| compound | space group | case | theory | remark | average volume per atom [A^3/atom] | expt. |
|---|---|---|---|---|---|---|
| hexagonal GaPdV | No. 194 | - | LDA | not the ground state; doubtful | 13.6 | - |
| tetragonal Al5Cu3NiPt | No. 99 | - | MACE-MPA-0 (machine-learned potential) | - | 13.2 | - |
| tetradymite-type Bi2Se2Te | - | +4.5% biaxial strain in the (11-20) plane | GFN1-xTB (tight binding) | - | 29.0 | unstrained Bi2Se2Te (R-3m): volume 29.43 Å³/atom (diffraction) |
| monoclinic Au2InLaO4 | No. 12 | - | SevenNet-l3i5 (machine-learned potential) | - | 17.7 | - |
| Sc4PtAg2Ga | R-3m | - | r²SCAN | - | 19.0 | - |
| L10 NiFe | P4/mmm | +2.25% uniaxial strain along [110] | PBEsol | - | 10.8 | unstrained NiFe (P4/mmm): volume 11.49 Å³/atom (diffraction) |
| monoclinic ordered Si0.5Sn0.5 | No. 8 | -1.5% biaxial strain in the (001) plane | PBEsol | - | 28.5 | - |
| tetragonal AuBa2O6Y | No. 123 | P4/mmm order with 67% unlike pairs | r²SCAN+D3(BJ)-ATM | - | 15.0 | - |
| Ti3Te4 | R-3 | -1% biaxial strain in the (0001) plane | HISS+SOC | - | 27.6 | - |
| triclinic C52H46O4 | No. 2 | - | PET-MAD-S 1.6+D3(BJ) (machine-learned potential) | doubtful: the cell isn't fully relaxed | 9.2 | volume 9.51 Å³/atom (100 K, diffraction) |
| CCl2F2 | Fdd2 | - | r²SCAN+D3(BJ) | - | 18.8 | - |
| Pt5Zn | P4/mmm | - | OFR2 | - | 14.8 | - |
| WCoNi2 | I4/mmm | - | PET-OMat-S (machine-learned potential) | - | 11.8 | - |
| rhombohedral Pb4SeTe4Zn | No. 160 | - | r²SCAN | - | 32.6 | - |
| orthorhombic Al4CoIrRh | No. 38 | +1% biaxial strain in the (001) plane | PET-OMat-S (machine-learned potential) | - | 14.6 | - |
| rhombohedral ordered In0.25Ga0.75Sb0.75As0.25 | No. 160 | -1% uniaxial strain along [11-20] | r²SCAN | - | 28.6 | - |
| monoclinic F2OV | No. 15 | - | r²SCAN | - | 11.9 | - |
| monoclinic C2H10N2OSe3W | No. 14 | - | HSE06+D3 | - | 12.5 | - |
| cubic BaF6Zr | No. 225 | -1.5% biaxial strain in the (110) plane | PET-OMAD-S (machine-learned potential) | - | 23.8 | unstrained BaF6Zr (Cmme): volume 15.02 Å³/atom (293 K, diffraction) |
| hexagonal OSr | No. 194 | - | HSE06 | - | 17.0 | OSr (Fm-3m): volume 14.99 Å³/atom (diffraction) |
| Zr2Sn | P4/nmm | - | PBEsol | - | 22.1 | - |
| rhombohedral ordered Mg0.5Hg0.5S0.25Se0.75 | No. 160 | - | PBEsol | - | 26.6 | - |
| orthorhombic CH3Br | No. 36 | - | PBEsol+D3(BJ) | - | 11.6 | - |
| CdI2-type NiO2 | - | -3% uniaxial strain along [0001] | optB86b-vdW | doubtful: it relaxed to a cell whose proportions differ from the given one's by over 8% | 9.5 | - |
| cubic Co2Ta | No. 227 | +1.5% biaxial strain in the (001) plane | MS0 | doubtful | 12.8 | unstrained Co2Ta (Fd-3m): volume 12.59 Å³/atom (diffraction) |
| orthorhombic AgCl5Mg2 | No. 63 | - | r²SCAN | - | 22.8 | - |
| Fe7Ni | Fm-3m | - | PBEsol | not the ground state; doubtful | 10.3 | - |
| cubic Cr7LaO12 | No. 204 | - | PBEsol | - | 9.9 | - |
| tetragonal Co6GeV | No. 123 | -1% biaxial strain in the (001) plane | PET-OMat-S (machine-learned potential) | - | 11.1 | - |
| tetragonal AgZn8 | No. 139 | - | PBEsol | - | 14.4 | - |
| tetragonal LaS4V | No. 88 | - | HSE06 | - | 23.5 | - |
| triclinic AlGaMgSSe2Te | No. 1 | - | PET-OMAD-S+D3(BJ) (machine-learned potential) | - | 24.5 | - |